Computed values

orthorhombic MgCoAu [No. 38] (at 5 GPa) was studied in r2SCAN, where its N(EF) equals 0.478 states/eV per atom, its spin polarization near the Fermi level equals -35.71 % and its largest atomic spin magnetic moment equals 1.869 Bohr magnetons.
Within PBE, rhombohedral ZnGeTi2O6 [No. 146] (-2% equibiaxial strain in (0001)) is found to have a calculated bandgap of 1.36 eV.
Within r2SCAN+rVV10, hexagonal InTe [No. 194] (+1.5% [11-20] uniaxial strain, lateral dimensions fixed) is found to have a lowest zone-center optical phonon frequency (negative if imaginary) of 14.86 cm-1.
orthorhombic CrSBr [No. 59] (at 2 GPa) was studied in rev-vdW-DF2, where its longest Cr–X distance (X = first-shell neighbor) equals 2.487 angstrom and its (V − V0)/V0 equals -6.341 %.
Within MACE-MPA-0 (machine-learned potential), cubic AlB3P4 [No. 215] (uniaxial [111] strain of +1.5%) is found to have a volume of 13.5 Å³/atom.
Ta3NbN4 [P3m1] was studied in MACE-MPA-0 (machine-learned potential), where its lowest zone-center optical phonon frequency (negative if imaginary) equals 48.06 cm-1.
Rb2S [Pnma] was studied in PBEsol, where its total energy with respect to the Fm-3m structure equals 18.72 meV atom⁻¹.
trigonal Pb2SnZr3O9 [No. 164] (in the unit cell of Pb2SnTi3O9) was studied in HSEsol, where its calculated bandgap equals 2.95 eV.
Measurements on unstrained Ge3N4 (P63/m) find a = 8.038, c = 3.074 Å (powder). Measurements on unstrained Ge3N4 (hexagonal) find a density of 5.25 g/cm³ (powder, 298 K). β-Ge3N4 [P63/m] (+1.5% biaxial strain in the (0001) plane) was studied in PBEsol, where its unit-cell edge length a equals 8.215 angstrom, its c equals 3.077 angstrom, its crystallographic density Dx equals 5.059 g/cc, its average nearest-neighbor distance equals 1.856 angstrom, its shortest bond length from N to its first coordination sphere equals 1.855 angstrom and its longest N–X distance (X = first-shell neighbor) equals 1.877 angstrom.
monoclinic CaHfRu4Ge4 [No. 12] was studied in PBEsol, where its near-Fermi-level density of states (DOS, window half-width ≈ 0.2 eV) equals 0.534 states/eV per atom.
layered hexagonal ScN was studied in PBE (remark: doubtful), where its ν_VRH equals 0.310 and its polycrystalline longitudinal sound velocity equals 8.394 km/s.
MnFePd3Ni3 [Pmmm] was studied in r2SCAN, where its net spin moment equals 1.29 Bohr magnetons per atom.
tetragonal Ba2InSbO6 [No. 123] was studied in PBEsol, where its G_VRH equals 79.00 GPa, its Young's modulus (Voigt–Reuss–Hill average) equals 198.0 GPa, its second-order elastic constant C11 equals 268.7 GPa, its second-order elastic constant C12 equals 82.67 GPa, its second-order elastic constant C13 equals 71.64 GPa and its second-order elastic constant C33 equals 222.0 GPa.
rhombohedral InGaMgO4 [No. 160] was studied in r2SCAN, where its volume equals 11.6 Å³/atom.
Within LDA, trigonal SnPtS4 [No. 164] is found to have a hole effective mass (harmonic mean over directions) of 1.371 m0, a G_VRH of 34.06 GPa, a Young's modulus (Voigt–Reuss–Hill average) of 85.70 GPa, a second-order elastic constant C11 of 181.3 GPa and a second-order elastic constant C12 of 58.31 GPa.
SiSn [P-6m2] was studied in GFN1-xTB (tight binding), where its second-order elastic constant C44 equals 19.96 GPa, its ν_VRH equals 0.351, its hardness (Vickers, empirical estimate) equals 3.455 GPa, its polycrystalline longitudinal sound velocity equals 4.721 km/s, its transverse acoustic velocity vT in polycrystalline form equals 2.262 km/s and its θD from elastic constants equals 251.6 K.
Within HSE06, a sheet of ScSbSeTe2 is found to have a calculated direct band gap of 1.694 eV.
Within bond-order (force field), cinnabar-type CdTe (-1.5% equibiaxial strain in (10-10)) is found to have a strain energy per atom of 2.824 meV atom⁻¹ and a mean in-plane normal stress in the tension-positive convention of -1.049 GPa.
double perovskite Ba2CoMoO6 (at 10 GPa) was studied in SCAN, where its net spin moment equals 0.30 Bohr magnetons per atom.
Within PBE, half-Heusler HfNiSi (-0.75% equibiaxial strain in (001)) is found to have a crystallographic density Dx of 9.197 g/cc, an average nearest-neighbor distance of 2.496 angstrom, a shortest bond length from Hf to its first coordination sphere of 2.496 angstrom, a longest Hf–X distance (X = first-shell neighbor) of 2.496 angstrom and a strain along the (001) plane normal of 0.554 %.
trigonal NbWS2Se2 [No. 156] (-2.4% equibiaxial strain in (0001)) was studied in r2SCAN, where its near-Fermi-level density of states (DOS, window half-width ≈ 0.2 eV) equals 0.429 states/eV per atom.
Within vdW-DF-C09, trigonal Mo2Se3Te [No. 156] (uniaxial [11-20] strain of -1%) is found to have a hole effective mass (harmonic mean over directions) of 1.173 m0.
orthorhombic Ca3AsSb [No. 25] (under biaxial strain of +2% in the (001) plane, other dimensions fixed) was studied in PBE (remark: without LO-TO splitting), where its top zone-centre optical mode equals 228 cm-1.
tetragonal K3BaSe2I [No. 123] was studied in rev-vdW-DF2, where its formation energy per atom equals -1.43 eV/atom.